DFT results

1. (1 0 1) NiRuSi4 surface (space group P4/mmm, #123), 12.8 Å thick: r2SCAN (remark: doubtful: it includes the strain energy of another functional's geometry) surface energy γ 1.1 J/m^2
2. NbTi4N5 (space group C2/m, #12), neutral Vac_Ti (site 1 of 2), 30-atom cell, chemical potentials of the pure elements: PET-MAD-S 1.6 (machine-learned potential) defect formation energy 2.9 eV
3. L10 NiCu (space group P4/mmm), Au substituting for Cu, 1 in 16: PBE (remark: doubtful: it includes the strain energy of another functional's geometry) energy of substitution 0.2 eV
4. HfSeS (space group Cm, #8): PBE+D3(BJ) formation energy per atom -1.5 eV per atom
5. HgP4 (space group P2_1/c, #14), Se_P (next to 2 P), 1 of 24 replaced: PET-MAD-S 1.6 (machine-learned potential) energy of substitution 0.5 eV
6. HfW3S8 (space group P-6m2, #187), Nb_W (site 2 of 2), 1 of 9 replaced: PBE+D3(BJ) lattice constant a 3.250 Å, lattice constant c 24.07 Å, average nearest-neighbor distance at the 6-coordinate dopant site 2.460 Å, volume change per atom 0.497 %
7. (1 1 0) α-caesium chloride surface, 11.2 Å thick: PBE+D4 conduction band minimum below the vacuum level 1.0 eV
8. ZnI2, Br substituting for I in a sheet, 1 in 24: PBEsol ionisation energy 6.0 eV
9. BiSbI6 (space group R3): HSE06 calculated E_g 2.7 eV
10. alpha-Ta2C (space group P-3m1), P substituting for C, 1 in 9: MACE-MPA-0 (machine-learned potential) energy of substitution 1.5 eV
11. ordered Ga0.6Al0.4P0.6As0.4 (space group Cm, #8): RPBE+D3 calculated maximum gap around the Fermi energy 1.641 eV, calculated E_LUMO − E_HOMO 1.641 eV
12. Cu (space group Fm-3m), (110) surface, 6.3 Å film: EAM (force field) surface energy γ 1.4 J/m^2; vs experimental value: Cu (Fm-3m): mean surface energy 1.65 J/m²
13. NbTaTiC3 (space group P3m1, #156), Pb_Nb, 1 of 4 replaced: PBE density of states N(E) averaged over approximately E_F ± 0.4 eV 0.365 states/eV per atom
14. (0 0 1) ordered Si0.5Ge0.5 surface (space group Pmma, #51), 16.8 Å slab, dangling bonds saturated with H: PBE surface energy referenced to the bulk and molecular H2 0.683 J/m^2
15. ZrSn3S8 (space group C2/m): LDA (remark: doubtful: it includes the strain energy of another functional's geometry) formation energy per atom -0.8 eV per atom
16. dibarium nitride (space group R-3m, #166): rev-vdW-DF2 calculated E_g 0.0 eV; vs experimental value: band gap 0 eV (metallic, no gap)